Eu₃BO₇P (space group R3m) / r2SCAN+rVV10 / V/N: 13.2 A^3/atom
Zr2AlN (space group P-3m1) / r2SCAN+rVV10 / ρ_calc: 5.68 g/cm^3 / energy above the convex hull of competing phases: 175 meV atom⁻¹ / cohesive energy per atom: 6.24 eV/atom / N(EF): 0.35 per eV per atom
RbCs₂Cl₃ (space group Cmmm) / r2SCAN+rVV10 / ρ_calc: 3.88 g/cm^3 / energy above the convex hull of competing phases: 7 meV atom⁻¹ / cohesive energy per atom: 3.37 eV/atom
CuBaSeF (space group P4/nmm) / r2SCANh / net spin moment: 0.00 μB/atom
GdBi3O6 (space group P2/c) / r2SCAN+rVV10 / ρ_calc: 8.50 g/cm^3 / cohesive energy per atom: 4.84 eV/atom
HgS (mercury sulfide) (space group P3₂21) / PBE / V/N: 28.1 A^3/atom [observed: volume = 23.55 Å³/atom (diffraction)]
Ni2RhBe3 (space group P4/mmm) / r2SCAN / ρ_calc: 7.29 g/cm^3 / energy above the convex hull of competing phases: 43 meV atom⁻¹ / cohesive energy per atom: 4.88 eV/atom / N(EF): 0.31 per eV per atom
VTl₂CsO₄ (space group Imm2) / r2SCAN+rVV10 / compression modulus: 29 GPa
Li6Sc3Si5 (space group Immm) / PBE / net spin moment: 0.00 μB/atom
Mg₃LaN₃ (space group P6₃/m) / r2SCAN / theoretical energy gap: 1.50 eV
kagome potassium vanadium antimonide / r2SCAN / formation energy from the elements: -0.31 eV/atom
MnNiAc₂O₆ (space group R-3), element: Mn / PBEsol+U+V (U and V by linear response) / highest PBEsol+U+V on-site magnetic moment: 2.92 μ_B
LaLuAu2O4 (space group C2/m) / HSE06 / theoretical energy gap: 3.61 eV
ThOsO4F4 (space group F-43m) / r2SCAN+rVV10 / ρ_calc: 3.25 g/cm^3 / energy above the convex hull of competing phases: 330 meV atom⁻¹ / cohesive energy per atom: 5.39 eV/atom
SnThBa₂O₆ (space group C2/m) / r2SCAN / V/N: 16.2 A^3/atom
RbOH·2H2O (space group I4mm) / PBEsol / formation energy from the elements: -1.22 eV/atom [observed: RbOH(H2O)2 (phase not stated): formation enthalpy = -250.8 kcal/mol (298 K)]